First-principles data

HgPt3 (Pm-3m) (biaxial ε∥ = +0.8%, (111) plane) was studied in GGA-PBEsol, where its volume equals 16.2 Å³/atom.
CrFePtPd (Pmm2) was studied in SevenNet-0 (machine-learned potential), where its volume equals 13.7 Å³/atom.
Within PET-MAD-S 1.6 (machine-learned potential), ordered Hf0.5Zr0.5O2 (P-4m2) (biaxial ε∥ = -1.2%, (100) plane) is found to have a volume of 11.0 Å³/atom.
ordered Mg0.5Zn0.5O (Pmc2_1) was studied in MACE-MPA-0 (machine-learned potential), where its volume equals 12.2 Å³/atom.
Within GGA-PBE, dhcp palladium (biaxial ε∥ = +2%, (0001) plane) is found to have a volume of 15.6 Å³/atom. As measured, unstrained Pd (Fm-3m) has a volume of 14.75 Å³/atom (diffraction).
B1 gallium nitride was studied in PET-MAD-S 1.6+D3(BJ) (machine-learned potential), where its volume equals 9.3 Å³/atom. In the lab, GaN (P63mc) shows a volume of 11.52 Å³/atom (diffraction).
Within DFT-LDA, In3Sn (Cmmm) (biaxial ε∥ = -1.5%, (010) plane) is found to have a volume of 24.7 Å³/atom.
Within MACE-MPA-0 (machine-learned potential), Mn2IrCoGe2 (P-6m2) (-2% biaxial strain in the (0001) plane) is found to have a volume of 13.3 Å³/atom.
InAgO (Cmme) was studied in GGA-PBE (remark: doubtful: it relaxed to a cell whose proportions differ from the given one's by over 8%), where its volume equals 19.8 Å³/atom.
Within PET-OMAD-S (machine-learned potential), C2HfSi (P6_3mc) is found to have a volume of 13.1 Å³/atom.
AuB2C2In (P-3m1) was studied in rev-vdW-DF2, where its volume equals 11.6 Å³/atom.
Within r2SCAN meta-GGA, C2SiTi (P3m1) is found to have a volume of 11.7 Å³/atom.
sodium (Na) (Im-3m) was studied in r2SCAN+D3(BJ), where its volume equals 34.7 Å³/atom. Measurements on it find a volume of 37.71 Å³/atom (5 K, diffraction).
Within DFT-LDA, Ag6InSn (P4/mmm) (biaxial ε∥ = +2%, (001) plane) is found to have a volume of 17.5 Å³/atom.
Nb2CN (P4/nmm) was studied in GGA-PBE, where its volume equals 11.0 Å³/atom.
Within rev-vdW-DF2, GeSb4SnTe8 (R-3m) (under 3 GPa pressure) is found to have a volume of 29.8 Å³/atom.
In5PSb4 (R3m) (-0.75% uniaxial strain along [0001]) was studied in PET-OMAD-S (machine-learned potential), where its volume equals 32.5 Å³/atom.
Within MACE-MPA-0 (machine-learned potential), In2PAs (P3m1) is found to have a volume of 28.1 Å³/atom.
Within GGA-PBEsol, MgO3Zn2 (Imm2) (biaxial ε∥ = +0.8%, (001) plane) is found to have a volume of 11.8 Å³/atom.
Within GGA-PBEsol, In3GaAl2N6 (P3m1) is found to have a volume of 13.1 Å³/atom.
LiBaLaTeO6 (F-43m) (at 4 GPa) was studied in GGA-PBEsol, where its volume equals 12.2 Å³/atom.
Al5Ta3 (Pmmm) was studied in r2SCAN meta-GGA, where its volume equals 16.1 Å³/atom.
Within GGA-PBE, titanium orthosilicate (TiSiO4) (P-6m2) is found to have a volume of 20.9 Å³/atom.
thiospinel CuRh2S4 was studied in DFT-LDA, where its volume equals 16.3 Å³/atom. In the lab, CuRh2S4 (Fd-3m) shows a volume of 16.76 Å³/atom (diffraction).